Simulation summary

| compound | symmetry | case | method | remark | result | measured |
|---|---|---|---|---|---|---|
| monoclinic CsIn5S8 | C2/m, no. 12 | - | r2SCAN | - | cell parameter a 19.20 Å; unit-cell parameter b 3.889 Å; c lattice constant 9.391 Å | - |
| orthorhombic Gd2B3C2 | Cmmm, no. 65 | - | PBEsol | - | heat of formation -0.53 eV atom⁻¹ | - |
| orthorhombic ordered ZnS0.25Se0.75 | Amm2, no. 38 | cadmium substituting for zinc (next to 4 Se), sublattice concentration 1/16 | B3LYP | - | calculated max. energy gap near EF 2.627 eV; calculated ε(lowest unoccupied) − ε(highest occupied) 2.627 eV | - |
| orthorhombic CrPt5 | Cmmm, no. 65 | - | PBEsol | - | wavenumber of the lowest-lying optical phonon at the Brillouin zone centre (negative if imaginary) 96.83 cm-1 | - |
| (0 0 1)-oriented orthorhombic CeAgSi2 surface | Cmcm, no. 63 | 6.2 Å thin film | PET-OMat-S (machine-learned potential) | - | E_surf 1.07 J/m2 | - |
| RbLiCrO4 | P31c | Cl substituting for O (5-fold site), 1 in 24 | r²SCAN+rVV10 | - | net spin magnetic moment per cell 1 μ_B; highest spin magnetic moment among all atomic sites 0.803 μ_B | - |
| (1 1 0)-oriented orthorhombic SrSn4 surface | Cmcm, no. 63 | 13.7 Å thin film | HSE06 | - | calculated Eg 0.00 eV | bulk SrSn4 (Cmcm): band gap = 0 eV (a metal, no gap) |
| (0 1 0)-oriented orthorhombic NiCu5 surface | Amm2, no. 38 | 3.8 Å thin film | r²SCAN+rVV10 | doubtful: it includes the strain energy of another functional's geometry | E_surf 2.19 J/m2 | - |
| monoclinic ordered GaTe0.25S0.75 | Cm, no. 8 | selenium substituting for sulfur (site 1 of 3), sublattice concentration 1/12 | HSE06+D3(BJ) | - | ΔE_sub 0.25 eV | - |
| Ga4NPAs2 | Pmm2 | - | r²SCAN+SOC | - | D(E) averaged from about 0.4 eV below to about 0.4 eV above EF 0.026 states/eV per atom | - |
| tetragonal K4Ru2OCl10 | I4/mmm, no. 139 | calcium substituting for potassium (12-fold site), with 12.5% calcium | HSE06 | doubtful: the cells may be in different spin or electronic states, so their differences needn't come from the stated change | calculated max. energy gap near EF 0.898 eV; calculated ε(lowest unoccupied) − ε(highest occupied) 0.898 eV | - |
| (11-20)-oriented trigonal Ag2Cu7 surface | P-31m, no. 162 | 4.6 Å thin film | EAM (force field) | - | E_surf 1.43 J/m2 | - |